Calculated properties

crystal	space group	case	method	remark	result	experiment
γ-nickel	-	-	RPBE	-	theoretical band gap 0.00 eV	band gap 0 eV (a metal, no gap)
MoNbSi2	R-3m	-	PET-OMat-S (machine-learned potential)	-	volume 16.4 Å³ per atom	-
ordered Mg₀.₅Zn₀.₅O	P3m1	uniaxially strained by +0.8% along [0001]	PBE	-	volume 12.3 Å³ per atom	-
Pt₄SSe₄Te₃	P3m1	-	r²SCAN	-	theoretical band gap 0.00 eV	-
Li4CoAuIn2	R3m	-	PBEsol	-	formation energy -0.25 eV per atom	-
palladium silicide	Fm3̄m	under biaxial strain of +1.5% in the (001) plane	LDA	-	density of states within about 0.2 eV of the Fermi level 0.461 states/eV per atom; mean Fermi velocity 6.753 10⁵ m/s	-
In₂AlAs₃	P3m1	-	PET-OMAD-S (machine-learned potential)	-	formation energy -0.25 eV per atom	-
cubic magnesium stannide	-	at p = 2 GPa	GW (G0W0 from PBE)	-	theoretical band gap 0.28 eV	Mg2Sn (Fm-3m) at ambient pressure: band gap 0.35 eV (an indirect gap, extrapolated to 0 K)
Ga4Se3S	P3m1	-	HSE06@PBE	-	theoretical band gap 1.63 eV	-
TiNiGe₂	Pmn2₁	-	PBEsol	-	lattice constant a 3.872 Å; lattice constant b 5.763 Å; lattice constant c 5.131 Å; density 7.304 g/cm³; mean distance to the nearest neighbour 2.443 Å; shortest distance from Ti to its first shell of neighbours 2.548 Å	-
CaZn3O4	Amm2	-	RPBE	-	theoretical band gap 1.46 eV	-
cubic zirconia	Fm3̄m	-	PBEsol	-	lattice constant a 5.067 Å; density 6.291 g/cm³; mean distance to the nearest neighbour 2.194 Å; shortest distance from Zr to another atom 2.194 Å	a = 5.08 Å (fluorite), density 5.9 g/cm³ (cubic, stabilised with CaO)
CdZnO2	P3m1	-0.75% biaxial strain in the (10-10) plane	PBEsol+U	-	volume 13.8 Å³ per atom	-
W₂MoS₆	-	isolated sheet, +1.2% uniaxial strain along the shortest lattice vector	GFN1-xTB (tight binding)	-	electron effective mass 0.46 electron masses	-
2H-tungsten diselenide	P6₃/mmc	under biaxial strain of -2% in the (0001) plane	PBE+D3(BJ)	-	energy relative to the unstrained cell 12.54 meV/atom; mean in-plane stress, positive in tension -5.087 GPa	-
InSc₂AlSe₆	R3	-	PBE	doubtful: it includes the strain energy of another functional's geometry	formation energy -1.11 eV per atom	-
ordered MoS₀.₅Se₁.₅	P2/m	-	HSE06@PBE	-	theoretical smallest direct gap 1.669 eV	-
CaNi2	Fd-3m	on the lattice of CaPd2	PET-OMat-S (machine-learned potential)	-	bulk modulus 16 GPa	-
Ca₂CoSi₂O₇	P4̄2₁m	spin-polarized, FM	LDA	-	magnetic moment 0.25 μB per atom	-
ScGaGeSiO7	P1	-1% biaxial strain in the (001) plane	PBEsol	-	lowest optical phonon at the zone centre (negative if imaginary) 121.0 cm⁻¹; mean electronic relative permittivity 3.745; long-wavelength refractive index (mean over directions) 1.935	-
GeGa₂Sb₂Te₇	P3m1	-	LDA	doubtful: it includes the strain energy of another functional's geometry	formation energy -0.13 eV per atom	-
wurtzite aluminum nitride	-	in the unit cell of GaN	r²SCAN	without LO-TO splitting	highest zone-center phonon 673 cm⁻¹	AlN (F-43m): highest zone-centre phonon 646 cm⁻¹ (film, infrared spectroscopic ellipsometry)
WRe₃S₃Se₅	Pm	-	vdW-DF	-	volume 21.6 Å³ per atom	-
NbP	I41md	-3% biaxial strain in the (110) plane	r²SCAN	-	lowest optical phonon at the zone centre (negative if imaginary) 189.6 cm⁻¹	-